Formula, Symmetry, Case, Method, Remark, Result, expt.
ZnS, P63mc, -0.8% biaxial strain in the (0001) plane, GGA-PBEsol, -, mean atomic volume 19.0 Å³/atom, "unstrained ZnS (8-layer polytype, P63mc): volume = 19.71 Å³/atom (diffraction)"
layered perovskite MoSr2O4, -, at a pressure of 2 GPa, GGA-PBEsol, -, mean atomic volume 13.6 Å³/atom, -
Sn2SeTe3, "P3m1, trigonal", same cell size and shape as Mo2SeTe3, LDA, -, density of states N(E) averaged over approximately E_F ± 0.2 eV 0.620 states/eV per atom, -
B2NAs, "P-4m2, tetragonal", same cell size and shape as B2NP, MACE-MPA-0 (machine-learned potential), doubtful: it relaxed to a cell whose proportions differ from the given one's by over 8%, lowest zone-center optical phonon frequency (negative if imaginary) 301.5 cm⁻¹, -
Mn2FeAuO6, "R3, rhombohedral", -, GGA-PBEsol, -, total magnetic moment per atom 0.10 Bohr magnetons per atom, -
Bi2Sb4Se3Te6, -, "two-dimensional crystal, +1% equibiaxial in-plane strain", GGA-PBE, -, strain energy E_s 1.261 meV/atom; avg. in-plane σ_2D (tension > 0) 0.744 N/m, -
GaP, "P6_3/mmc, hexagonal", -, GGA-PBEsol, -, E_f -0.02 eV/atom, "GaP (cubic, F-43m): formation enthalpy = -102.5 kJ/mol (298 K)"
Cd4N, Pm-3m, -, PW91, -, Fermi-level density of states 0.568 states/eV per atom, -
AlNi6Ru, "P4/mmm, tetragonal", -, SevenNet-0 (machine-learned potential), -, mean atomic volume 11.4 Å³/atom, -
CaNbO2S, P4/mmm, -, GGA-PBE, -, second-order elastic constant C33 185.2 GPa; second-order elastic constant C44 21.96 GPa; ν_H 0.310, -
Sn3ZrS8, "C2/m, monoclinic", -0.5% [010] uniaxial strain, optB88-vdW, -, strain energy E_s 0.209 meV/atom; axial stress under uniaxial loading (tensile positive) -0.580 GPa, -
NbTaHf2C4, "P2/m, monoclinic", -, GGA-PBEsol, -, density of states N(E) averaged over approximately E_F ± 0.4 eV 0.293 states/eV per atom, -